First-principles data

platinum nickel silicide (Pt3NiSi4) in Pmc21, -0.75% biaxial strain in the (001) plane
functional: r2SCAN+rVV10
DOS within ~0.4 eV of EF: 0.251 states/eV per atom

silver indium antimonide (Ag5In3Sb4) in Pmm2, +1.6% biaxial strain in the (001) plane
functional: DFT-PBEsol
calculated bandgap energy: 0.0 eV

thallium indium antimonide (TlInSb2) in P4/mmm
functional: MACE-MPA-0 (machine-learned potential)
volume per atom: 30 Å^3/atom

ordered Ge2.5Si0.5N4 in R-3m, +3% biaxial strain in the (0001) plane
functional: DFT (r2SCAN)
directionally averaged hole effective mass (harmonic mean): 0.772 mₑ

gallium aluminum oxide (GaAlO3) in R-3, -1.2% uniaxial strain along [0001]
functional: DFT (LDA)
CBM effective mass: 0.32 mₑ

ordered TiPtGe0.5Si0.5 in R3m, -1% biaxial strain in the (11-20) plane
functional: DFT-PBEsol
a-axis length: 4.134 Å
unit cell dimension c: 20.18 Å
density: 9.695 g/cm3
⟨dNN⟩: 2.508 Å
minimum distance from Pt to its nearest neighbors: 2.489 Å
longest center-to-vertex distance in the Pt coordination polyhedron: 2.575 Å

InGa3PAs3 in Pm, -0.75% uniaxial strain along [010]
functional: DFT-PBEsol
longest center-to-vertex distance in the In coordination polyhedron: 2.583 Å
⟨ε⊥⟩: 0.180 %

ordered InTe0.25Se0.25S0.5 in P3m1
functional: rVV10
density: 4.982 g/cm3
⟨dNN⟩: 2.689 Å
a-axis length: 4.119 Å
unit cell dimension c: 16.55 Å
⟨dNN⟩ (In site, 4-fold coordination): 2.727 Å

zinc lead oxide (Zn3PbO4) in R3m
functional: rev-vdW-DF2
volume per atom: 14 Å^3/atom

Ti3SiO8 in P2/m, -1.2% biaxial strain in the (001) plane
functional: LAK
remark: doubtful
CBM effective mass: 1.06 mₑ

ordered In0.25Ga0.75N in Cm, +1% biaxial strain in the (100) plane, other dimensions held
functional: HSE06@PBE
calculated bandgap energy: 1.8 eV
lab value: In0.25Ga0.75N (alloy, P63mc): band gap 2.55 eV (film, 105 nm, 295 K, optical transmission)

magnesium hafnium niobium oxide (Mg2HfNbO6) in P4/mmm
functional: SevenNet-0 (machine-learned potential)
remark: without LO-TO splitting
highest phonon wavenumber at q = 0 (without LO–TO splitting): 709 1/cm